First-principles data

At the DFT (PBEsol) level, ordered W0.75Mo0.25Ge0.25Si1.75 (Cm) shows a heat of formation of -0.43 eV/atom.
According to DFT (PBE), InGaAlP3 (P3m1) has a heat of formation of -0.39 eV/atom.
At the DFT (PBEsol) level, CsInCl4 (P42/nmc) (at p = 8 GPa) shows a m_e* of 0.43 m_0.
At the rev-vdW-DF2 level, ordered MoS0.5Se0.25Te1.25 (Pm) (remark: doubtful) shows a m_e* of 0.60 m_0.
At the GFN1-xTB (tight binding) level, ordered Si0.5Ge0.5 (C2/c) shows an orientationally averaged effective hole mass (harmonic average) of 0.179 m_0.
According to rev-vdW-DF2, a 2D sheet of GeSb2Se4 (biaxial strain ε_∥ = -2%) (remark: doubtful) has a conduction band minimum below the vacuum level of 5.37 eV.
According to DFT (PBE), V4CN3 (P3m1) has a N(E) within ~0.2 eV of E_F of 0.771 states/eV per atom.
At the DFT (PBEsol) level, zinc indium selenide (I-4) ((001) biaxial strain, ε_∥ = +2%, ε_⊥ = 0) (remark: without LO-TO splitting) shows an ω_max(Γ) of 204 cm⁻¹.
According to SevenNet-l3i5 (machine-learned potential), Tl2PbSnBr6 (P4/m) (at p = 4 GPa) has an average volume per atom of 33.1 A^3/atom.
According to DFT (PBE), Pb4SnTe5 (I4/mmm) has an average volume per atom of 34.8 A^3/atom.
At the HSE03 level, SbFeO2F2 (C2/c) (at p = 6 GPa) shows a calculated energy band gap of 2.05 eV.
At the DFT (PBEsol) level, CaMnBiBr (Pmm2) (remark: not the ground state) shows a mean Fermi speed of 1.823 10⁵ m/s and a largest local magnetic moment (spin contribution) of 4.285 μ_B.
At the DFT (PBEsol) level, Nb2CN (P3m1) (uniaxially strained by +2.4% along [1-100]) shows an average volume per atom of 13.4 A^3/atom.
Experimentally, CaCd2P2 (P-3m1) has a band gap of 1.58 eV (powder, photoluminescence). At the PBE+D3 level, CaCd2P2 (P-3m1) shows a calculated energy band gap of 0.95 eV.
At the HSE06@PBE level, ordered W0.25Mo0.75O3 (Pm) ((001) plane strained biaxially by -1%) shows a calculated energy band gap of 2.74 eV.
According to DFT (PBE), hcp molybdenum has a N(E) within ~0.2 eV of E_F of 1.319 states/eV per atom, a mean Fermi speed of 5.082 10⁵ m/s and an energy relative to bcc of 434.3 meV per atom.
In the lab, PbTiO3 (P4mm) shows a volume of 12.62 Å³/atom (298 K, diffraction). According to DFT (PBEsol), PbTiO3 (P4mm) has an average volume per atom of 12.5 A^3/atom.
According to DFT (PBEsol), Au3SbS3 (R3c) has an orientationally averaged effective hole mass (harmonic average) of 0.424 m_0.
According to MACE-MPA-0 (machine-learned potential), Be2SbTaAs4 (Pmm2) has a shear modulus (VRH average) of 19.97 GPa, an E_Hill of 55.26 GPa, a Poisson's ratio ν_H in the Hill approximation of 0.383, a longitudinal wave velocity of the polycrystalline aggregate of 4.272 km s⁻¹, a shear sound speed (polycrystalline) of 1.858 km s⁻¹ and a Θ_D (elastic) of 222.1 K.
At the DFT (PBEsol) level, Ti3C2Ge MAX phase (uniaxially strained by -1% along [1-100]) shows a mean lateral strain ε_lat of 0.219 %.
According to DFT (LDA), Ga6PAs5 (P3m1) has a m_e* of 0.04 m_0.
At the PBE+D3(BJ) level, Mo3WS8 (Pmm2) (+0.8% biaxial strain in the (010) plane) (remark: doubtful) shows a m_e* of 0.72 m_0.
At the DFT (PBEsol) level, ordered Ge0.25Si0.75 (Pmn21) ((010) plane strained biaxially by +1.5%) shows a softest optical mode frequency at q = 0 (negative if unstable) of 96.18 cm⁻¹.
In the lab, EuB2S4 (P21/c) shows a volume of 18.42 Å³/atom (diffraction). At the PBE+U level, EuB2S4 (P21/c) shows an average volume per atom of 19.1 A^3/atom.
According to DFT (PBEsol), ordered Cd0.5Hg0.5Se (R3m) has a heat of formation of -0.38 eV/atom.
At the DFT (PBEsol) level, SnIn (C2/m) (constrained to the AgIn lattice) (remark: without LO-TO splitting) shows an ω_max(Γ) of 221 cm⁻¹.
Measurements on unstrained GaN (zincblende, F-43m) find a band gap of 3.28 eV (0 K). At the PBE0@PBE level, zinc-blende gallium nitride (uniaxially strained by +2.25% along [001]) shows a calculated energy band gap of 3.28 eV.
Experiment gives unstrained ZnS (F-43m) a highest zone-centre phonon of 277 cm⁻¹ (Raman scattering at room temperature). At the DFT (PBE) level, hexagonal zinc sulfide ((0001) plane strained biaxially by +2.4%) (remark: without LO-TO splitting) shows an ω_max(Γ) of 315 cm⁻¹.
At the LDA (VWN) level, Mn4AuZn3 (P4/mmm) (-0.5% uniaxial strain along [100]) shows a N(E) within ~0.2 eV of E_F of 0.731 states/eV per atom, a spin polarization near the Fermi level of -33.90 % and a largest local magnetic moment (spin contribution) of 3.490 μ_B.
In the lab, ScN (Fm-3m) shows a static permittivity of 29.5 (film, spectroscopic ellipsometry). According to DFT (PBE), scandium nitride (F-43m) (constrained to the GaN lattice) has a static relative permittivity of 11.7.
At the DFT (PBEsol) level, MnFe2Co (Cmmm) (+1.5% biaxial strain in the (100) plane) shows an a-axis length of 2.719 Å, a cell length b of 4.009 Å, a c of 8.051 Å, a D_calc of 8.538 g/cm3, a mean nearest-neighbor separation of 2.422 Å and a shortest Fe–X distance (X in the first shell) of 2.422 Å.
At the PBE+D3(BJ) level, AlB7N8 (Pmm2) (at p = 3 GPa) shows an a-axis length of 2.568 Å, a cell length b of 12.41 Å, a c of 4.517 Å, a D_calc of 2.477 g/cm3, a mean nearest-neighbor separation of 1.472 Å and a shortest B–X distance (X in the first shell) of 1.327 Å.